Computed values

L10 NiFe was studied in HSE06 hybrid DFT (remark: doubtful: it relaxed to a cell whose proportions differ from the given one's by over 8%), where its density of states within about 0.2 eV of the Fermi level equals 0.270 states/eV per atom, its spin polarisation near the Fermi level equals -20.80 % and its largest spin moment on one atom equals 3.420 μB. When NiFe (alloy, Fm-3m) is measured, the ordered moment is 2.6 μB (for Fe, neutron diffuse scattering). Within vdW-DF3-opt1, Ga₂Se₃ in #36 is found to have a volume of 23 Å³/atom. In experiments on Ga2Se3 (Cc), the volume is 24.56 Å³/atom (diffraction). Within vdW-DF3-opt2, W₂PtRu in #38 is found to have a density of states within about 0.2 eV of the Fermi level of 0.876 states/eV per atom. Within DFT (PBEsol), MgZrRuAg in #99 (cell parameters taken from MgZrRuRh) is found to have a resistivity times mean free path, ρλ (in the basal plane) of 13.45 10⁻¹⁶ Ω m² and a resistivity times mean free path, ρλ (along c) of 9.499 10⁻¹⁶ Ω m². LuZrZn₆ in #187 was studied in HISS+SOC, where its density of states within about 0.2 eV of the Fermi level equals 0.323 states/eV per atom. Within HISS, Co₃Si in #194 (+1% (101̄0) biaxial strain) is found to have a volume of 10 Å³/atom. ordered RhCd₀.₅Hg₁.₅ in #65 was studied in vdW-DF-cx, where its theoretical band gap equals 0.0 eV. Within PBEsol+U, Rb2ZnCdOSe2 in Cm (remark: doubtful: it includes the strain energy of another functional's geometry) is found to have an energy of mixing from Rb2Cd2OSe2 and Rb2Zn2OSe2 in the C2/m structure of 7.458 meV/atom. r-BN in R3m (+2% uniaxial strain along [11-20]) was studied in GFN1-xTB (tight binding), where its energy relative to the unstrained cell equals 8.581 meV/atom and its uniaxial stress, positive in tension equals 14.70 GPa. YCuTe₂ in #164 was studied in r2SCAN meta-GGA (remark: without LO-TO splitting), where its highest zone-center phonon frequency equals 188 cm-1. Within r2SCAN meta-GGA, Nb6PtAu in Pm-3 is found to have a bulk modulus of 207 GPa. K₂MgCdSb₂ in #115 was studied in DFT (PBEsol), where its volume equals 31 Å³/atom.